Calculated properties

Crystal  Symmetry  Theory  Result  measured
O₃Sc₂  R-3c  r²SCAN  bulk modulus 189 GPa  O3Sc2 (Ia-3): bulk modulus = 189 GPa (powder, equation of state)
AuBaZn  P6₃/mmc  r²SCAN  absorption of a small sphere in water (400 to 700 nm) 31 μm²/μm³; absorption of a small sphere in water (700 to 1350 nm) 7.5 μm²/μm³  -